DFT results

Within r²SCAN+rVV10, rock-salt barium oxide is found to have a depth of the self-trapped hole's level of 1.15 eV and a hole self-trapping energy of 0.14 eV.

LaRh₂Sn [P6₃/mmc] was studied in r²SCAN, where its magnetic moment equals 0.00 μB/atom.

Within r²SCANh, SrMg7Zn4O12 [P3m1] is found to have a formation energy of -2.41 eV/atom.

Within HSE, indium disilicate [C2/m] is found to have a calculated least direct gap of 4.85 eV.

In experiments on Ca3Mn2O7 (Cmc21), the volume is 11.10 Å³/atom (298 K, diffraction). Ca₃Mn₂O₇ [Cmc2₁] was studied in r²SCAN+U+rVV10, where its volume equals 11.0 Å³/atom.

Within r²SCAN, Fe₅Pt [Cmmm] (remark: 35% if the elements aren't told apart) is found to have a share of the equilibrium shape on its main form of face of 21 %.

Cs2TaNiS4 [C2/c] was studied in HSE, where its calculated least direct gap equals 2.58 eV and its calculated band gap with spin-orbit coupling equals 2.57 eV.

Within r²SCAN+rVV10, Ni₈Zn [I4/mmm] is found to have a magnetic moment of 0.52 μB/atom.

Within r²SCAN, the (001) surface of Ti2TaTl [P4/mmm] is found to have a surface energy of 1.47 J/m2.

Within HSE, RhBO₃ [R3̄c] is found to have a calculated least direct gap of 3.28 eV, a density of 6.03 g/cm³ and an energy above competing phases of -57 meV/atom.

Rb₂NaYCl₆ [Fm3̄m] was studied in r²SCAN, where its bulk modulus equals 22 GPa.

Within r²SCAN, the (116) face of Zr₂ZnIn₃ [I4₁md] is found to have an adsorption energy of whole NH3 in r2SCAN of -1.16 eV.

The (010) surface of TiB [Cmcm] was studied in r²SCAN, where its work function equals 3.36 eV.

Within r²SCAN, Sc₂MnNi₃ [P6₃/mmc] is found to have a density of 6.26 g/cm³, an energy above competing phases of -12 meV/atom, a cohesive energy of 4.64 eV/atom and a states at Fermi level of 0.53 per eV per atom.

Within HSE, Sr6LaCr(BO3)6 [R-3] is found to have a volume of 12.8 Å³/atom.

La(CN₂)F [Cmcm] was studied in r²SCAN, of the electrons alone, at long wavelengths, where its refractive index equals 2.009 and its birefringence equals 0.361.

Within r²SCAN, Hg₂SiO₄ [Pnma] is found to have a volume of 16.1 Å³/atom.

Be on Ge's site in BaGe4O9 [P321] was studied in r²SCAN, against HSE06's band edges, where its defect's donor level, below the conduction-band bottom equals 3.65 eV.

Within r²SCAN, Co₁₀GeB₃ [Fm3̄m] is found to have an energy of the cheapest swap of two unlike atoms of 0.74 eV.

The (106) surface of CuZnGaS3 [I-42d] was studied in r²SCAN, where its surface energy equals 0.63 J/m2.

Hg8Zn3FeTe12 [P1] was studied in r²SCAN+rVV10, where its magnetic moment equals 0.00 μB/atom.

The (001) face of La₂SbN [P2₁/m] was studied in r²SCAN, where its ionization potential equals 3.51 eV.

Within r²SCAN, the (210) surface of FeCoP [Pnma] is found to have an adsorption energy of H by r2SCAN of -0.652 eV.

LiSrIn4 [Immm] was studied in r²SCAN+rVV10, where its volume equals 26.7 Å³/atom.

The (021) surface of BaNb2O6 [C2221] was studied in r²SCAN, where its surface energy equals 1.00 J/m2.

Within r²SCAN, the (101̄0) face of MgZn₄S₅ [P3m1] is found to have a surface energy of 0.52 J/m2.

Hf₆C [P3̄1m] was studied in r²SCAN, where its density equals 12.74 g/cm³, its energy above competing phases equals 51 meV/atom, its cohesive energy equals 6.82 eV/atom and its states at Fermi level equals 0.53 per eV per atom.

Within r²SCAN, an interstitial N atom in NiSi₆₄ [R3̄m] is found to have a binding energy of one added N atom of -0.52 eV, a volume that one added N atom takes up of 9.6 Å³ and a change of the cell's net moment with one N atom added of 0.99 μB.

VCo2B4 [Immm] was studied in r²SCAN, where its calculated band gap equals 0.00 eV.

A dilute Cu impurity in Co₃Ir [Pm3̄m] was studied in r²SCAN, where its heat of solution of Cu equals 0.25 eV, its heat of solution of Cu at saturation equals 0.25 eV, its change of volume by one atom of Cu equals -3.2 Å³ and its excess of the heat at saturation over that from the element equals 0.00 eV.

Within r²SCAN+rVV10, Cu8Cd3ZrSn4Te8Se8 [Imm2] is found to have a formation energy of -0.33 eV/atom.

Within r²SCAN+U, the (001) face of SrV₁₀O₁₅ [Cmce] (remark: with the H2O split) is found to have an adsorption energy of H2O on a metal or metalloid ion of -2.28 eV and an adsorption energy of CO on a metal or metalloid ion less that of H2O of 0.61 eV.